When YCrTiO6 (#9) is calculated with r2SCAN+U, the field gradient Vzz (Ti) is 3.69 ×10²¹ V/m², the field gradient's asymmetry (Ti) is 0.86, the quadrupole coupling size (Ti) is 22.0 MHz and the highest NQR line (Ti) is 4.35 MHz.

When Ni9CuGe2 (P4/mmm) is calculated with r2SCAN, the field gradient Vzz (Cu) is -0.12 ×10²¹ V/m², the field gradient's asymmetry (Cu) is 0.00, the quadrupole coupling size (Cu) is 0.648 MHz, the highest NQR line (Cu) is 0.324 MHz, the field gradient Vzz (Ge) is -0.17 ×10²¹ V/m² and the field gradient's asymmetry (Ge) is 0.00.

When MgInGa4 (#216) is calculated with r2SCAN, the field gradient Vzz (Mg) is 0.00 ×10²¹ V/m², the field gradient Vzz (In) is 0.00 ×10²¹ V/m², the field gradient Vzz (Ga) is -0.96 ×10²¹ V/m², the field gradient's asymmetry (Ga) is 0.00, the quadrupole coupling size (Ga) is 3.97 MHz and the highest NQR line (Ga) is 1.98 MHz.

We ran r2SCAN on Sc6AsP3 (#11) and found that its field gradient Vzz (As) is -4.85 ×10²¹ V/m², its field gradient's asymmetry (As) is 0.96, its quadrupole coupling size (As) is 36.5 MHz and its highest NQR line (As) is 20.8 MHz.

When Ni2RhSb (P4/mmm) is calculated with r2SCAN, the field gradient Vzz (Ni) is -4.58 ×10²¹ V/m², the field gradient's asymmetry (Ni) is 0.23, the quadrupole coupling size (Ni) is 17.9 MHz, the highest NQR line (Ni) is 9.05 MHz, the field gradient Vzz (Rh) is -9.82 ×10²¹ V/m² and the field gradient's asymmetry (Rh) is 0.00.

We ran r2SCAN+U on LiFeGaF6 (#102) and found that its field gradient Vzz (Ga) is 2.24 ×10²¹ V/m², its field gradient's asymmetry (Ga) is 0.35, its quadrupole coupling size (Ga) is 9.25 MHz and its highest NQR line (Ga) is 4.72 MHz.

When La3Rh3Ga (#63) is calculated with r2SCAN, the field gradient Vzz (Ga) is 11.8 ×10²¹ V/m², the field gradient's asymmetry (Ga) is 0.27, the quadrupole coupling size (Ga) is 48.8 MHz and the highest NQR line (Ga) is 24.7 MHz.

We ran r2SCAN+rVV10 on V2O5 (P21/c) and found that its field gradient Vzz (V) is 3.67 ×10²¹ V/m², its field gradient's asymmetry (V) is 0.95, its quadrupole coupling size (V) is 4.61 MHz and its highest NQR line (V) is 0.893 MHz. In experiments on V2O5 (Pmmn), the field gradient asymmetry is 0.04 (for V, by nuclear magnetic resonance, on a single crystal) and the quadrupole coupling is 0.805 MHz (for V, for ⁵¹V, by nuclear magnetic resonance, on a single crystal).

We ran r2SCAN on BaNbF6 (R-3m) and found that its field gradient Vzz (Ba) is 1.10 ×10²¹ V/m², its field gradient's asymmetry (Ba) is 0.00, its quadrupole coupling size (Ba) is 6.27 MHz, its highest NQR line (Ba) is 3.14 MHz, its field gradient Vzz (Nb) is -13.6 ×10²¹ V/m² and its field gradient's asymmetry (Nb) is 0.00.

When Cs3RbMo2O8 (#164) is calculated with r2SCAN, the field gradient Vzz (Rb) is -5.55 ×10²¹ V/m², the field gradient's asymmetry (Rb) is 0.00, the quadrupole coupling size (Rb) is 17.9 MHz, the highest NQR line (Rb) is 8.95 MHz, the field gradient Vzz (Mo) is -2.96 ×10²¹ V/m² and the field gradient's asymmetry (Mo) is 0.00.

We ran r2SCAN on LaRhF6 (#148) and found that its field gradient Vzz (La) is -2.06 ×10²¹ V/m², its field gradient's asymmetry (La) is 0.00, its quadrupole coupling size (La) is 10.2 MHz, its highest NQR line (La) is 2.19 MHz, its field gradient Vzz (Rh) is 0.90 ×10²¹ V/m² and its field gradient's asymmetry (Rh) is 0.00.

When Cu5In (#12) is calculated with r2SCAN, the field gradient Vzz (In) is 2.35 ×10²¹ V/m², the field gradient's asymmetry (In) is 0.30, the quadrupole coupling size (In) is 43.9 MHz and the highest NQR line (In) is 7.26 MHz.

We ran r2SCAN on TiMo3Mn2B4 (Amm2) and found that its field gradient Vzz (Ti) is -1.36 ×10²¹ V/m², its field gradient's asymmetry (Ti) is 0.51, its quadrupole coupling size (Ti) is 8.13 MHz, its highest NQR line (Ti) is 1.70 MHz, its field gradient Vzz (Mn) is 1.08 ×10²¹ V/m² and its field gradient's asymmetry (Mn) is 0.42.

We ran r2SCAN on Sr2Pt4In3Ga (P-4m2) and found that its field gradient Vzz (Sr) is -0.44 ×10²¹ V/m², its field gradient's asymmetry (Sr) is 0.19, its quadrupole coupling size (Sr) is 3.28 MHz, its highest NQR line (Sr) is 0.545 MHz, its field gradient Vzz (Ga) is 2.76 ×10²¹ V/m² and its field gradient's asymmetry (Ga) is 0.00.

When GaSn (Pmmn) is calculated with r2SCAN, the field gradient Vzz (Ga) is 2.83 ×10²¹ V/m², the field gradient's asymmetry (Ga) is 0.38, the quadrupole coupling size (Ga) is 11.7 MHz, the highest NQR line (Ga) is 5.98 MHz, the field gradient Vzz (Sn) is -3.36 ×10²¹ V/m² and the field gradient's asymmetry (Sn) is 0.38.

When HfZnAl (#187) is calculated with r2SCAN, the field gradient Vzz (Hf) is -29.8 ×10²¹ V/m², the field gradient's asymmetry (Hf) is 0.00, the quadrupole coupling size (Hf) is 2427 MHz, the highest NQR line (Hf) is 520 MHz, the field gradient Vzz (Zn) is 3.26 ×10²¹ V/m² and the field gradient's asymmetry (Zn) is 0.00.